{"compound": "Sc2InN3", "space_group": "No. 71", "method": "rSCAN", "computed energy band gap [eV]": 1.5}
{"compound": "Pb2SnTiO6", "space_group": "No. 123", "system": "at 3 GPa", "method": "DFT (PBE)", "computed energy band gap [eV]": 1.8}
{"compound": "Ge2Bi2Te5", "space_group": "No. 8", "system": "+2.25% uniaxial strain along [100]", "method": "HSE06@PBE", "computed energy band gap [eV]": 0.5}
{"compound": "Sb4S3Se3", "space_group": "P21/m", "system": "-0.5% biaxial strain in the (001) plane", "method": "HSE06 hybrid DFT", "computed energy band gap [eV]": 1.4, "observed": "Sb4S3Se3 (alloy, Pnma): band gap = 1.33 eV (nanostructure, optical absorption)"}
{"compound": "ordered Si0.5Ge0.5", "space_group": "No. 8", "method": "AM05", "computed energy band gap [eV]": 0.5, "observed": "Si0.5Ge0.5 (alloy, amorphous): optical gap = 1.43 eV (film, hydrogenated a-Si,Ge:H, about 50 at.% Ge, magnetron sputtered, Tauc plot)"}
{"compound": "Zr2NbO6", "space_group": "No. 164", "method": "DFT (PBEsol)", "computed energy band gap [eV]": 0.0}
{"compound": "fluorite-type CoSi2", "space_group": "No. 225", "method": "r2SCAN+rVV10", "computed energy band gap [eV]": 0.0}
{"compound": "ordered Mg0.5Zn0.5O", "space_group": "No. 156", "system": "+2% biaxial strain in the (0001) plane, other dimensions held", "method": "DFT (PBE)", "computed energy band gap [eV]": 1.6, "observed": "Mg0.5Zn0.5O (alloy): band gap = 4.5 eV (film, metastable solid solution)"}
{"compound": "Pb4Zn2SeTe5", "space_group": "No. 6", "system": "-1% uniaxial strain along [100]", "method": "PBE0@PBE", "computed energy band gap [eV]": 1.6}
{"compound": "ordered W0.5Mo0.5Te2", "space_group": "No. 11", "method": "LDA+SOC", "computed energy band gap [eV]": 0.0}
{"compound": "double perovskite Ba2YNbO6", "system": "+1.5% biaxial strain in the (110) plane, other dimensions held", "method": "HSE06@PBE", "computed energy band gap [eV]": 4.7, "observed": "unstrained Ba2YNbO6 (Fm-3m): band gap = 3.8 eV (powder, diffuse reflectance)"}
{"compound": "BaMnSb2", "space_group": "No. 139", "system": "-0.75% uniaxial strain along [001]", "method": "r2SCAN+rVV10", "computed energy band gap [eV]": 0.0}